First-principles data

| compound | symmetry | case | measured | functional | remark | result |
|---|---|---|---|---|---|---|
| Y2IrIn | P4/mmm, tetragonal | (110)-oriented surface, thickness t = 4.9 Å | - | HISS | - | density of states within about 0.2 eV of the Fermi energy 0.485 states/eV per atom |
| SnSi5 | P1, triclinic | neutral point defect V(Si) (site 1 of 10), cell size N_atoms = 36 | - | r2SCAN | - | mean radial shift ⟨Δr⟩ of the defect's first neighbours (negative if inward) -0.467 Å; max. displacement of host atoms 2.113 Å |
| lanthanum orthovanadate | I41/a, tetragonal | (001)-oriented surface, thickness t = 11.9 Å | bulk LaVO4 (monoclinic monazite, P21/c): band gap = 3.4 eV (powder, 300 K, diffuse reflectance) | r²SCAN+SOC | - | calculated E_g 3.43 eV |
| GaAl4N5 | Cm, monoclinic | neutral point defect V(N) (site 2 of 5), cell size N_atoms = 50 | - | HSE06 | - | calculated widest band gap in the vicinity of the Fermi level 2.756 eV; calculated energy of the lowest unoccupied state relative to the highest occupied state 0.877 eV; total spin magnetic moment of the cell 1 Bohr magnetons; highest spin magnetic moment among all atomic sites 0.071 Bohr magnetons |
| Hf2Pt2Se3Te5 | P1, triclinic | vanadium-on-Pt substitution (site 2 of 2), site fraction 1/4 | - | SOGGA | doubtful: it includes the strain energy of another functional's geometry | substitutional energy 0.43 eV |
| RhPt2 | I4/mmm | Pd substituting for Rh, 1 in 9 | - | PBEsol | - | density of states within about 0.4 eV of the Fermi energy 1.579 states/eV per atom |
| FeB-type titanium monosilicide | - | point defect Cd(Si), site fraction 1/16 | - | HSE06 | - | substitutional energy 2.95 eV |
| Sr2Au2Sb | Immm | Bi substituting for Sb, 16.7% Bi | - | r2SCAN | - | a 4.668 Å; b 6.751 Å; unit-cell parameter c 8.814 Å; mean dopant–neighbour distance over the 4 closest atoms 3.112 Å; change in average atomic volume 0.674 % |
| In3GaNAs3 | Cm, monoclinic | (010)-oriented surface, thickness t = 4.0 Å | - | HSE06 | - | calculated E_g 2.44 eV |
| K2PtTe2 | C2/m, monoclinic | - | - | mBEEF | - | calculated widest band gap in the vicinity of the Fermi level 1.104 eV; calculated energy of the lowest unoccupied state relative to the highest occupied state 1.104 eV |
| Ti2PdN | R-3m, rhombohedral | (11-20)-oriented surface, thickness t = 4.4 Å | - | HISS | doubtful: it includes the strain energy of another functional's geometry | surface energy per unit area 2.18 J/m² |
| La3Ag3In | P-1, triclinic | (010)-oriented surface, thickness t = 11.2 Å | - | PBEsol | - | surface energy per unit area 0.80 J/m² |
| MgCoZn12 | C2/m, monoclinic | (110)-oriented surface, thickness t = 11.7 Å | - | LDA | - | density of states within about 0.2 eV of the Fermi energy 0.313 states/eV per atom |
| TaAu5 | P-62m, hexagonal | - | - | PBEsol | - | formation enthalpy -0.07 eV/atom |
| LaYOs4 | F-43m, cubic | point defect Zr(Y), site fraction 1/4 | - | BLYP | - | density of states within about 0.4 eV of the Fermi energy 1.083 states/eV per atom |
| W2VMoS2Te5Se | P1, triclinic | - | - | r²SCAN+D3(BJ) | - | calculated E_g 0.00 eV |
| SrCu4As2 | P42/mnm | Ag substituting for Cu, 1 in 16 | - | HSE06 | - | density of states within about 0.4 eV of the Fermi energy 0.140 states/eV per atom |
| KFeAgF6 | C2, monoclinic | (100)-oriented surface, thickness t = 8.8 Å | - | HSE06 | - | highest spin magnetic moment among all atomic sites 4.194 Bohr magnetons |
| TaNb5W2 | I4/mmm | - | - | PBEsol | - | atomic volume 17.0 A^3/atom |
| RuIr3 | R-3m, rhombohedral | (11-20)-oriented surface, thickness t = 8.1 Å | - | TM | - | E_vac − E_F 4.74 eV |
| Ta8Sn | I4/mmm, tetragonal | (100)-oriented surface, thickness t = 14.7 Å | - | PBEsol | - | E_vac − E_F 4.19 eV |
| NiWO4 | P2/c | As substituting for W, 12.5% As | - | r2SCAN | not the ground state | highest spin magnetic moment among all atomic sites 1.751 Bohr magnetons |
| Cr3N2 | C2/m, monoclinic | point defect P(N) (site 2 of 3), site fraction 1/18 | - | MS0 | doubtful: it includes the strain energy of another functional's geometry | substitutional energy -4.79 eV |
| stannite-type CZGeS | - | point defect Ga(Cu), site fraction 1/10 | - | PBEsol | - | substitutional energy 1.20 eV |